DFT results

AlBaHSi in P3m1, -1.6% uniaxial strain along [0001] by PBEsol → bulk modulus B 55 GPa
alpha-cristobalite O₂Si by PBE → bulk modulus B 17 GPa [measured: bulk modulus = 16.4 GPa (Hill average of Brillouin-scattering elastic constants)]
TiCu in P4/mmm, on the lattice of TiGa by r²SCAN (remark: doubtful) → bulk modulus B 89 GPa
LuN in Fm3̄m by PET-OMAD-S (machine-learned potential) → bulk modulus B 154 GPa